When a Ga dopant on a Ge site (site 1 of 3) in orthorhombic ordered Ge0.75Si0.25O2 in Pmmm (1 of 9 replaced) is calculated with DFT (PBE) (remark: doubtful), the M_tot per cell is 0.184 μ_B and the highest spin moment of any atom is 0.011 μ_B. When a (010) slab of orthorhombic TaWSi4 (tantalum tungsten silicide) in Cmmm (slab thickness = 11.9 Å) is calculated with MACE-MPA-0 (machine-learned potential), the E_surf is 2.0 J/m2. When a neutral Mg interstitial in rhombohedral ordered Mg0.5Zn0.5GeO3 in R3 (40-atom supercell, referenced to the pure elements) is calculated with SevenNet-0 (machine-learned potential), the formation energy is 1.7 eV. When WC-type molybdenum phosphide is calculated with WC, the N(E) within ~0.2 eV of E_F is 0.407 states/eV per atom and the average v_F is 6.015 10⁵ m/s. When α-sodium cobalt oxide(11-20) (slab thickness = 7.2 Å) is calculated with HSE06 hybrid DFT, the ionization potential (IP) is 4.7 eV. When a neutral Cu monovacancy (site 1 of 2) in monoclinic ScCu3In2O6 (scandium copper indium oxide) in C2/m (36-atom supercell, referenced to the pure elements) is calculated with MACE-MPA-0 (machine-learned potential), the formation energy is 0.7 eV. When a (110) film of GaAs (about 8 Å thick, with N for the outermost As) is calculated with revPBE, the E_vac − E_CBM is 4.7 eV. When monoclinic ordered In0.5Al0.5BSb2(010) in Cm (slab thickness = 4.0 Å) is calculated with DFT (PBEsol), the E_vac − E_CBM is 4.2 eV. When trigonal Be-Ga-Ti compound Be2GaTi3(10-10) in P-3m1 (slab thickness = 7.3 Å) is calculated with DFT (PBE), the N(E) within ~0.2 eV of E_F is 1.222 states/eV per atom. When a two-dimensional structure of monoclinic WSSe in Cm (number of layers: 1) is calculated with PBE+D3(BJ) (remark: doubtful), the E_vac − E_CBM is 4.0 eV. When orthorhombic In3PAsSb(100) in Imm2 (slab thickness = 4.3 Å) is calculated with DFT-LDA, the average nearest-neighbor distance is 2.544 Å, the z_max − z_min of the slab's atomic positions is 4.262 Å and the minimum distance between any two atoms is 2.452 Å. When a neutral interstitial H atom in hcp yttrium in P63/mmc (36 atoms per supercell) is calculated with r2SCAN meta-GGA, the N(E) within ~0.4 eV of E_F is 1.558 states/eV per atom. We ran DFT (PBE) on rhombohedral ordered Cs0.5Rb0.5Cl0.5I0.5 in R3m and found that its volume is 48 A^3/atom. When a Zr dopant on a Th site in orthorhombic ThOs2B2 (thorium osmium boride) in Fddd (1 of 6 replaced) is calculated with r2SCAN+D3(BJ)-ATM (remark: doubtful: it includes the strain energy of another functional's geometry), the ΔE_sub is 1.2 eV. We ran r2SCAN meta-GGA on a (11-20) slab of hexagonal NaCuAs (sodium copper arsenide) in P63/mmc (slab thickness = 4.1 Å) (remark: doubtful: it includes the strain energy of another functional's geometry) and found that its E_surf is 0.8 J/m2. We ran DFT (PBEsol) on a sheet of WMoSe4 in Pmmn (2 layers) and found that its theoretical bandgap energy is 1.2 eV. In experiments on Mo0.5W0.5Se2 (monolayer, P63/mmc), the optical gap is 1.65 eV (monolayer, 12 K, photoluminescence). We ran SevenNet-l3i5 (machine-learned potential) on a neutral Cr monovacancy in rhombohedral AuCrS2 (gold chromium sulfide) in R-3m (32-atom supercell, referenced to the pure elements) and found that its formation energy is 3.0 eV. When a Te dopant on a Se site (site 4 of 7) in trigonal ordered AlSe0.875S0.125 in P3m1 (1 of 28 replaced) is calculated with PBE+D3(BJ), the lattice parameter along the a axis is 3.721 Å, the c lattice constant is 32.43 Å, the avg. dopant–NN distance (3 neighbors) is 2.620 Å and the relative change in mean atomic volume is 0.815 %. We ran DFT (PBEsol) on orthorhombic ordered RhSi0.5Ge0.5(010) in Pmc21 (slab thickness = 19.3 Å) and found that its WF is 4.6 eV. We ran optB86b-vdW on As substituting for Se (next to 3 Mo) in W3MoS4Se4 in P-6m2 (1 in 12) (remark: doubtful: it includes the strain energy of another functional's geometry) and found that its ΔE_sub is 1.5 eV. We ran DFT (PBEsol) on trigonal InGaNAs(11-20) in P3m1 (slab thickness = 5.6 Å) and found that its average nearest-neighbor distance is 2.073 Å, its z_max − z_min of the slab's atomic positions is 4.567 Å and its minimum distance between any two atoms is 1.842 Å. We ran DFT (PBEsol) on a Ge dopant on a N site (next to 2 In and 4 Sc) in tetragonal ordered Sc0.5In0.5N in P4/mmm (1 of 16 replaced) and found that its lattice parameter along the a axis is 3.277 Å, its c lattice constant is 4.637 Å, its avg. dopant–NN distance (6 neighbors) is 2.501 Å and its relative change in mean atomic volume is 4.902 %. We ran optB86b-vdW on B1 rubidium hydride(110) (slab thickness = 4.2 Å) and found that its theoretical lowest direct band-gap energy E_dir is 2.407 eV. When bulk RbH (Fm-3m) is measured, the optical gap is 4.91 eV (at an unstated temperature, by optical transmission). When a neutral N monovacancy (site 1 of 2) in orthorhombic HfTi2N3 (hafnium titanium nitride) in Immm (30-atom supercell, referenced to the pure elements) is calculated with DFT (PBE), the formation energy is 2.6 eV. We ran r2SCAN meta-GGA on a neutral Al-on-Hf antisite in BaHfAl4 in R3m (under +1% of biaxial strain in the (111) plane, 24-atom cell) and found that its N(E) within ~0.4 eV of E_F is 0.507 states/eV per atom. We ran DFT (PBEsol) on Li substituting for Ga in AuGaAl in I-4m2 (under +4.5% of biaxial strain in the (001) plane, 1 in 8) and found that its N(E) within ~0.4 eV of E_F is 0.329 states/eV per atom. When orthorhombic CsRbPdBrCl5 in Imm2 is calculated with DFT-LDA (remark: doubtful: it includes the strain energy of another functional's geometry), the alloy formation enthalpy from the F-43m parent compounds CsRbPdCl6 and CsRbPdBr6 is 2.758 meV per atom. When a neutral interstitial H atom in zinc oxide (36 atoms per supercell) is calculated with DFT (PBEsol), the greatest distance moved by any host atom is 0.810 Å. We ran WC on trigonal AlGa2N3 (aluminum gallium nitride) in P-3m1 (remark: doubtful: it includes the strain energy of another functional's geometry) and found that its E_f is -0.5 eV per atom. We ran DFT (PBEsol) on a neutral Ti vacancy (site 1 of 2) in CaTi4P6O24 in R-3 (35-atom cell) and found that its avg. 1NN radial relaxation around the defect (+ outward, − inward) is 0.162 Å and its greatest distance moved by any host atom is 0.515 Å. When cubic NiSiAs in F-43m is calculated with revPBE, the theoretical bandgap energy is 0.0 eV. When a Nb dopant on a vanadium site in rhombohedral Ta-V-Mn compound Ta2V3Mn in R-3m (1 of 12 replaced) is calculated with r2SCAN meta-GGA (remark: doubtful: it includes the strain energy of another functional's geometry), the ΔE_sub is 0.8 eV.